DFT results

Task: estimate the DFT (PBEsol) result for SnO2 (space group Pnma).
Answer: average volume per atom 11.7 Å³/atom
In experiments on SnO2 (P42/mnm), the volume is 11.92 Å³/atom (diffraction).

Task: estimate the DFT (r2SCAN) result for the (001) Pb4SnTe5 surface (space group I4/mmm) (16.0-Å-thick slab).
Answer: electron affinity (EA) 3.65 eV

Task: estimate the PBEsol+SOC result for the (100) surface of VNiSi (space group Pnma) (8.9 Å film).
Answer: workfunction 4.83 eV

Task: estimate the DFT (PBEsol) result for the (010) ordered W0.5Mo0.5 surface (space group Cmme) (4.5-Å-thick slab).
Answer: calculated energy gap 0.00 eV

Task: estimate the rVV10 result for a freestanding sheet of HfSe8Ti2Zr (space group C2/m) (number of layers: 2).
Answer: workfunction 5.48 eV

Q: What does DFT (r2SCAN) give for the (001) MoRu6 surface (space group C2/m) (11.9-Å-thick slab)?
A: The density of states within about 0.2 eV of the Fermi energy is 1.115 states/eV per atom.

Task: estimate the hybrid DFT (HSE06) result for the (010) eta-AuSn4 surface (space group Ccce) (11.8-Å-thick slab) (remark: doubtful).
Answer: density of states within about 0.2 eV of the Fermi energy 0.423 states/eV per atom

Q: What does DFT (r2SCAN) give for the (0001) Mo5Ti2 surface (space group R-3m) (6.4-Å-thick slab)?
A: The density of states within about 0.2 eV of the Fermi energy is 1.588 states/eV per atom.

Task: estimate the DFT (PBEsol) result for Si2Y3 (space group P4/mbm).
Answer: density of states within about 0.4 eV of the Fermi energy 0.832 states/eV per atom

Task: estimate the hybrid DFT (HSE06) result for a neutral O vacancy (next to 1 W) in Ba3Sc2WO9 (space group P-3m1) (30-atom cell).
Answer: calculated largest eigenvalue gap in the neighborhood of the Fermi level 2.199 eV, calculated highest occupied to lowest unoccupied eigenvalue gap 0.819 eV, total magnetic moment per cell 0.000 μB and maximum local spin moment 0.256 μB

Task: estimate the SOGGA result for the (10-10) AlNSiTi surface (space group P6_3mc) (4.9-Å-thick slab) (remark: doubtful: a label or description may not fit the structure that was computed).
Answer: electron affinity (EA) 3.69 eV

Q: What does DFT (r2SCAN) give for Al3Ir6Nb2Si (space group I4mm)?
A: The average volume per atom is 14.1 Å³/atom.